DFT results

DFT (r2SCAN) run on orthorhombic Sc₃CuZn (Cmcm) finished: computed band gap = 0.00 eV
hybrid DFT (HSE06) run on trigonal Sr₃Mn₂MoO₉ (P-3m1) finished: computed band gap = 0.00 eV
GW (G₀W₀@r²SCAN) run on TlAuCl4 (C2/c) finished: computed band gap = 3.47 eV
DFT (r2SCAN) run on orthorhombic Nb₁₂Sn₃As (Pmmm) finished: computed band gap = 0.00 eV
hybrid DFT (HSE06) run on monoclinic Co₂PdTa₄Se₁₂ (C2/m) finished: computed band gap = 0.00 eV
hybrid DFT (HSE06) run on Ag2MnAlS4 (I-4) finished: computed band gap = 0.00 eV
hybrid DFT (HSE06) run on trigonal Y₃Ga₅ZrO₁₄ (P321) finished: computed band gap = 5.53 eV
hybrid DFT (HSE06) run on orthorhombic ErCo(CN)₆·4H₂O (Cmcm) (remark: 4f levels left out) finished: computed band gap = 6.77 eV
hybrid DFT (HSE06) run on tetragonal Cs₅Br₄Cl (I4/mmm) finished: computed band gap = 5.59 eV
DFT (r2SCAN) run on orthorhombic RbAgPdF₅ (Imma) finished: computed band gap = 0.00 eV
hybrid DFT (HSE06) run on rhombohedral Na₃Li₃ZnF₈ (R-3m) finished: computed band gap = 7.91 eV
DFT (r2SCAN) run on Ni3Cu2Al3 (P-1) finished: computed band gap = 0.00 eV
hybrid DFT (HSE06) run on KTlNiF6 (P-31c) finished: computed band gap = 3.97 eV
DFT (r2SCAN) run on La6RuGa3 (P21/c) finished: computed band gap = 0.00 eV
hybrid DFT (HSE06) run on monoclinic Cd₂Fe₃O₈ (C2) finished: computed band gap = 1.27 eV
hybrid DFT (HSE06) run on trigonal CaNi₂P₂ (P-3m1) finished: computed band gap = 0.00 eV
r²SCAN+rVV10 run on triclinic C₂₂H₃₆N₂O₈S₂ (P-1) finished: computed band gap = 3.25 eV
hybrid DFT (HSE06) run on CuZn2MnS4 (I-42m) finished: computed band gap = 0.00 eV
DFT (r2SCAN) run on rhombohedral V₃Cr₃Sn₂ (R32) finished: computed band gap = 0.00 eV
hybrid DFT (HSE06) run on RbBa2USe5 (Immm) finished: computed band gap = 1.60 eV
hybrid DFT (HSE06) run on trigonal CaFePuO₆ (P-31c) finished: computed band gap = 2.70 eV
hybrid DFT (HSE06) run on monoclinic C₇H₃NO₄Pb (P2₁/c) finished: computed band gap = 3.90 eV
hybrid DFT (HSE06) run on cubic Cs₂NaYI₆ (Fm-3m) finished: computed band gap = 4.14 eV [lab value: Cs2NaYI6 (P21/c): optical gap = 3.65 eV (powder, diffuse reflectance)]
hybrid DFT (HSE06) run on AcFeTh2N5 (I4/mcm) finished: computed band gap = 0.77 eV
hybrid DFT (HSE06) run on hexagonal MoS₂ (moly disulfide) (P6₃/mmc) finished: computed band gap = 1.75 eV
hybrid DFT (HSE06) run on tetragonal NaCmTiO₄ (P4/nmm) finished: computed band gap = 3.55 eV
DFT (r2SCAN) run on tetragonal TlBa₂NbO₆ (I4/m) finished: computed band gap = 2.59 eV
hybrid DFT (HSE06) run on trigonal Zn₅SeS₄ (P3m1) finished: computed band gap = 2.74 eV
hybrid DFT (HSE06) run on monoclinic Sr₄SbPBr₂ (P2/m) finished: computed band gap = 1.59 eV
GW (G₀W₀@r²SCAN) run on HfNCl (R-3m) finished: computed band gap = 3.57 eV [lab value: band gap = 3.5 eV (β, indirect, approximate)]
r²SCAN+rVV10 run on rhombohedral Na₂CaPbBr₆ (R3) finished: computed band gap = 4.29 eV
DFT (r2SCAN) run on Ca2Ni4GeP3 (P-4m2) finished: computed band gap = 0.00 eV